DFT results

With DFT-r2SCAN, we obtain for orthorhombic MgZr2O5 (Cmcm) (remark: doubtful) a mh* (harmonic average over directions) of 1.200 m₀.
Calculations on trigonal VHfTaC3 (P3m1) with DFT-PBEsol yield a DOS within ~0.4 eV of EF of 0.338 states/eV per atom.
With DFT-PBEsol, we obtain for monoclinic Ge2SiN4 (Cc) (at a pressure of 4 GPa) a first-shell Ge bond distance (max.) of 1.865 Å and a dilatation ΔV/V of -1.775 %.
Calculations on rhombohedral K4ZnSbAs (R3m) with DFT-PBE yield a volume per atom of 41 Å³/atom.
Calculations on ZrTaSi2 (P21/m) with DFT-PBEsol yield a volume per atom of 16 Å³/atom.
Calculations on a sheet of AlS with DFT-r2SCAN yield an ionization potential of 6.3 eV.
Calculations on hexagonal WAl5 (P6322) with DFT-PBE yield a ρ_calc of 5.705 g/cm^3, an average nearest-neighbour interatomic distance of 2.756 Å, a unit cell dimension a of 4.909 Å, a c lattice constant of 8.890 Å and an average distance from the W site to its 12 nearest neighbors of 2.794 Å. In the lab, WAl5 (δ, hexagonal, P63) shows a density of 5.71 g/cm³ (X-ray).
With PET-OMat-S (machine-learned potential), we obtain for trigonal Ti2NbN3 (P-3m1) (+1.5% [0001] uniaxial strain) a volume per atom of 10 Å³/atom.
Calculations on cubic lead(II) oxide (Fm-3m) with rev-vdW-DF2 yield an energy relative to the Cmce phase of 122.8 meV per atom.
Calculations on monoclinic Ca2Br3Cl (Pm) (+2.4% [001] uniaxial strain) with DFT-r2SCAN yield a volume per atom of 32 Å³/atom.
With DFT (LDA), we obtain for cubic Al4AsP3 (P-43m) a ΔEf of -0.6 eV atom⁻¹.
Calculations on rhombohedral LaYSc2O6 (R32) with DFT-HSE06 yield a calculated smallest direct gap of 5.614 eV.
Calculations on double perovskite LiLa2RuO6 (-2.25% biaxial strain in (010), no Poisson relaxation) with TPSS yield a calculated bandgap of 0.4 eV.
Calculations on W2S3Se (Cm) with GFN1-xTB (tight binding) yield a calculated bandgap of 1.6 eV.
Calculations on orthorhombic Ti2Hf3Nb2C7 (Imm2) with DFT-PBEsol yield a unit cell dimension a of 3.167 Å, a b-axis length of 4.482 Å, a c lattice constant of 22.12 Å, a ρ_calc of 9.534 g/cm^3, an average nearest-neighbour interatomic distance of 2.213 Å and a shortest C–neighbor distance in the first coordination shell of 2.164 Å.
With PET-OMAD-S (machine-learned potential), we obtain for HfTa2NbC4 (P2/m) (+4.5% shear strain between [010] and [001]) (remark: doubtful: a label or description may not fit the structure that was computed) an energy difference ΔE with respect to the unstrained lattice of 11.53 meV per atom and a σ_shear of 7.456 GPa.
Calculations on orthorhombic AlSi2Se6 (C222) with MACE-MPA-0 (machine-learned potential) (remark: doubtful: it relaxed to a cell whose proportions differ from the given one's by over 8%; without LO-TO splitting) yield a highest optical phonon frequency at Γ of 399 cm^-1.
Calculations on Mn3AgN (P-4m2) (-1% biaxial strain in the (001) plane) with MACE-MPA-0 (machine-learned potential) (remark: doubtful) yield an energy difference ΔE with respect to the unstrained lattice of 1.540 meV per atom and a mean in-plane normal stress in the tension-positive convention of -2.026 GPa.
With PET-OMat-S (machine-learned potential), we obtain for delta-titanium nitride (+1.5% biaxial strain in (110), no Poisson relaxation) a frequency of the lowest Γ-point optical mode (negative values denote imaginary frequencies) of 447.0 cm^-1.
Calculations on Ti4CN3 (C2/m) with DFT-PBEsol yield a DOS within ~0.2 eV of EF of 0.361 states/eV per atom.
Calculations on tetragonal MgZnO2 (P-4m2) with MACE-MPA-0 (machine-learned potential) yield a K0 of 120 GPa.
With DFT (LDA), we obtain for monoclinic niobium tetrabromide (C2/m) (+4.5% biaxial strain in (100), no Poisson relaxation) an energy difference ΔE with respect to the unstrained lattice of 20.88 meV per atom and a mean in-plane normal stress in the tension-positive convention of 2.466 GPa.
With PBE0, we obtain for rhombohedral AlGaO3 (R3c) (+3.6% isotropic strain within the (0001) plane) a calculated smallest direct gap of 5.946 eV. In the lab, AlGaO3 (alloy, R-3c) shows a band gap of 6.45 eV (film, XPS energy-loss onset).
With PET-OMat-S (machine-learned potential), we obtain for PtNi3Cu2Al4 (P3m1) (+1% biaxial strain in the (10-10) plane) a volume per atom of 14 Å³/atom.